Computed values

Within PBEsol, the Pd-Co-Fe compound PdCoFe4 in No. 123 is found to have a D(E) averaged from about 0.2 eV below to about 0.2 eV above EF of 0.816 states/eV per atom, a spin polarization near EF of -59.65 %, a highest spin magnetic moment among all atomic sites of 2.721 Bohr magnetons, a MAE per atom (> 0 for easy axis) of 0.055 meV atom⁻¹, a magnetocrystalline anisotropy energy density (positive for an easy axis) of 0.747 MJ/m³ and an orbital part of the moment on the most strongly magnetic element of 0.064 Bohr magnetons.
hafnium zirconium titanium silicide (Hf2ZrTiSi4) in No. 6 (-1.5% uniaxial strain along [100]) was studied in PBEsol, where its D(E) averaged from about 0.2 eV below to about 0.2 eV above EF equals 0.252 states/eV per atom, its strain-induced change in total energy equals 3.372 meV atom⁻¹ and its σ (uniaxial, tension positive) equals -4.391 GPa.
Within HSE06, the Co-Pt-Cu compound CoPt3Cu4 in No. 12 is found to have a D(E) averaged from about 0.2 eV below to about 0.2 eV above EF of 0.289 states/eV per atom, a spin polarization near EF of -11.18 % and a highest spin magnetic moment among all atomic sites of 2.373 Bohr magnetons.
ZrTaAu8 in Cmmm was studied in LDA, where its D(E) averaged from about 0.2 eV below to about 0.2 eV above EF equals 0.480 states/eV per atom.
Within PBEsol, BaScB2O6 in R-3 (-1% uniaxial strain along [1-100]) is found to have a D(E) averaged from about 0.2 eV below to about 0.2 eV above EF of 0.566 states/eV per atom, a strain-induced change in total energy of 0.550 meV atom⁻¹ and a σ (uniaxial, tension positive) of -1.171 GPa.
Within LDA, the Zn-Ni compound ZnNi5 in No. 65 is found to have a D(E) averaged from about 0.2 eV below to about 0.2 eV above EF of 1.390 states/eV per atom, a spin polarization near EF of -52.81 % and a highest spin magnetic moment among all atomic sites of 0.397 Bohr magnetons.
Within HSE12, hexagonal Mn3Sn in P63/mmc is found to have a D(E) averaged from about 0.2 eV below to about 0.2 eV above EF of 0.415 states/eV per atom, a spin polarization near EF of -57.08 % and a highest spin magnetic moment among all atomic sites of 4.244 Bohr magnetons. Measurements on it find an ordered moment of 3 μB (hexagonal, AB-stacked breathing kagome, for Mn, neutron diffraction).
Within PBEsol+SOC, the Co-Ni-Cu compound CoNiCu in No. 107 is found to have a D(E) averaged from about 0.2 eV below to about 0.2 eV above EF of 0.943 states/eV per atom, a highest spin magnetic moment among all atomic sites of 1.645 Bohr magnetons and a maximum magnitude of the site-projected orbital moment of 0.082 Bohr magnetons.
Within PBEsol, the Co-Ag-Ru compound CoAgRu5 in No. 160 is found to have a D(E) averaged from about 0.2 eV below to about 0.2 eV above EF of 1.199 states/eV per atom, a spin polarization near EF of -6.06 % and a highest spin magnetic moment among all atomic sites of 1.253 Bohr magnetons.
manganese selenide (MnSe) in No. 164 was studied in LDA (remark: not the ground state), where its D(E) averaged from about 0.2 eV below to about 0.2 eV above EF equals 0.807 states/eV per atom, its Fermi-surface average of vF equals 2.915 10⁵ m/s, its spin polarization near EF equals 31.81 % and its highest spin magnetic moment among all atomic sites equals 2.158 Bohr magnetons.
magnesium yttrium telluride (Mg3YTe4) in No. 65 was studied in LDA, where its D(E) averaged from about 0.2 eV below to about 0.2 eV above EF equals 0.366 states/eV per atom.
Within r²SCAN, TaCu in Pm-3m is found to have a D(E) averaged from about 0.2 eV below to about 0.2 eV above EF of 0.361 states/eV per atom.
C15 NpNi2 was studied in HISS, where its D(E) averaged from about 0.2 eV below to about 0.2 eV above EF equals 0.177 states/eV per atom, its spin polarization near EF equals -16.30 % and its highest spin magnetic moment among all atomic sites equals 3.761 Bohr magnetons.
TaMo2Se6 in Cm was studied in r2SCAN+D3(BJ), where its D(E) averaged from about 0.2 eV below to about 0.2 eV above EF equals 0.363 states/eV per atom.
Within optB88-vdW, the Mn-Ni-Bi compound Mn6NiBi2 in No. 189 (-2% biaxial strain in the (10-10) plane) is found to have a D(E) averaged from about 0.2 eV below to about 0.2 eV above EF of 0.518 states/eV per atom and a highest spin magnetic moment among all atomic sites of 3.848 Bohr magnetons.
Within r2SCAN+SOC, tungsten silicide (W3Si4) in No. 139 is found to have a D(E) averaged from about 0.2 eV below to about 0.2 eV above EF of 0.169 states/eV per atom.
the Nb-Al-Mo compound Nb3Al2Mo4 in No. 164 (-4.5% uniaxial strain along [1-100], other dimensions held) was studied in HSE06 (remark: doubtful: the k-mesh, or the interpolation on it, may be too coarse), where its D(E) averaged from about 0.2 eV below to about 0.2 eV above EF equals 0.412 states/eV per atom.
the La-Fe-Sn compound LaFe2Sn in No. 194 was studied in LDA, where its D(E) averaged from about 0.2 eV below to about 0.2 eV above EF equals 1.006 states/eV per atom, its spin polarization near EF equals -12.39 %, its GH equals 34.47 GPa, its aggregate Young's modulus Y (VRH) equals 91.59 GPa, its stiffness matrix element C11 equals 169.4 GPa and its stiffness matrix element C12 equals 100.2 GPa.
Within vdW-DF-C09, lanthanum nickel nitride (La3NiN3) in No. 123 is found to have a D(E) averaged from about 0.2 eV below to about 0.2 eV above EF of 0.374 states/eV per atom.
Ag3Sn2Sb in P4/mmm (on the lattice of Cu3Sn2Sb) was studied in r²SCAN (remark: doubtful), where its D(E) averaged from about 0.2 eV below to about 0.2 eV above EF equals 0.339 states/eV per atom.
Within PBEsol, AuZn2 in Immm (on the lattice of AuAg2) is found to have a D(E) averaged from about 0.2 eV below to about 0.2 eV above EF of 0.274 states/eV per atom.
Within rev-vdW-DF2, C2GeSi in No. 160 (at 8 GPa) is found to have a D(E) averaged from about 0.2 eV below to about 0.2 eV above EF of 0.269 states/eV per atom.
potassium lanthanum iron chloride (KLaFeCl6) in No. 149 (on the lattice of KYFeCl6) was studied in PBEsol, where its D(E) averaged from about 0.2 eV below to about 0.2 eV above EF equals 0.915 states/eV per atom, its spin polarization near EF equals -100 % and its highest spin magnetic moment among all atomic sites equals 3.465 Bohr magnetons.
Within HSEsol, the Sc-Ir-Cd compound ScIr2Cd in No. 225 (on the lattice of ScIr2In) is found to have a D(E) averaged from about 0.2 eV below to about 0.2 eV above EF of 0.360 states/eV per atom and a Fermi-surface average of vF of 8.712 10⁵ m/s.